Simulation summary

## L10 NiFe, under +3.6% shear between [110] and [001]
EAM (force field) results
remark: without LO-TO splitting
highest Γ-point phonon frequency: 540 1/cm

## alpha-cristobalite silicon dioxide [P4<sub>1</sub>2<sub>1</sub>2, tetragonal], uniaxially strained by +1% along [001]
SevenNet-l3i5 (machine-learned potential) results
remark: without LO-TO splitting
highest Γ-point phonon frequency: 1178 1/cm
experimental value: unstrained SiO2 (P41212): highest zone-centre phonon = 1196 cm⁻¹ (powder, infrared spectroscopy)

## 4H-silicon carbide, P = 7.5 GPa
Tersoff (force field) results
V/N: 10.0 A^3/atom
experimental value: SiC (R3m) at ambient pressure: volume = 10.34 Å³/atom (diffraction)

## RuAl<sub>2</sub> [I4/mmm, tetragonal], biaxially strained by +1% in the (001) plane, cell otherwise fixed
PBEsol results
strain energy: 3.241 meV per atom
mean biaxial stress (tension positive): 4.048 GPa

## TiCoIr [Imma]
PBEsol results
mass density: 12.19 g/cm3
mean nearest-neighbour (NN) spacing: 2.518 Å
lattice parameter a: 4.694 Å
b-axis lattice constant: 5.096 Å
lattice constant c: 6.812 Å
Ti-site bond length averaged over the 16 nearest neighbours: 2.888 Å

## TlPbBr<sub>3</sub> [Pm-3m, cubic], in the unit cell of KPbBr<sub>3</sub>
r2SCAN results
bulk elastic modulus: 21 GPa

## cubic perovskite caesium cadmium chloride, biaxially strained by +3% in the (001) plane
GW (G0W0 from PBE) results
theoretical E<sub>g</sub>: 3.57 eV
experimental value: unstrained CsCdCl3 (P63/mmc): optical gap = 4.75 eV (optical absorption)

## Fe<sub>2</sub>PtNi [P4mm, tetragonal]
MACE-MPA-0 (machine-learned potential) results
bulk elastic modulus: 202 GPa

## HfN [F-43m]
PBEsol results
mass density: 11.01 g/cm3
mean nearest-neighbour (NN) spacing: 2.113 Å
lattice parameter a: 4.879 Å
shortest Hf–X distance (X any atom): 2.113 Å
experimental value: HfN (Fm-3m): density = 14 g/cm³ (theoretical density)

## sodium lanthanum titanate [Cmmm, orthorhombic], in the unit cell of NaLaHf<sub>2</sub>O<sub>6</sub>
HSEsol results
theoretical E<sub>g</sub>: 2.75 eV

## SnPbSeTe [P4/mmm, tetragonal], +3% strain along the [001] axis, no transverse cell relaxation
PET-OMAD-S (machine-learned potential) results
strain energy: 9.072 meV per atom
uniaxial stress σ (positive in tension): 3.048 GPa

## GeSi<sub>5</sub> [P3m1, trigonal]
r2SCAN results
V/N: 20.6 A^3/atom

## Mn<sub>5</sub>Se<sub>8</sub> [C2/m, monoclinic]
PBEsol results
electronic DOS in a window of about ±0.4 eV centered on the Fermi energy: 0.678 states/eV per atom
spin polarization P close to the Fermi level: 3.25 %

## vanadium dioxide [Pnma, orthorhombic]
PET-OMat-S (machine-learned potential) results
remark: doubtful: it relaxed to a cell whose proportions differ from the given one's by over 8%
V/N: 16.5 A^3/atom
experimental value: VO2 (P21/c): volume = 9.79 Å³/atom (diffraction)

## ilmenite-type manganese metastannate, biaxially strained by +3% in the (0001) plane
mBJ results
largest local magnetic moment (spin contribution): 4.617 μ_B

## NaLiMn2O4 [P2], -1% uniaxial strain along [001]
PBEsol results
longest O–X distance (X = first-shell neighbor): 2.349 Å
mean strain normal to the load axis: 0.242 %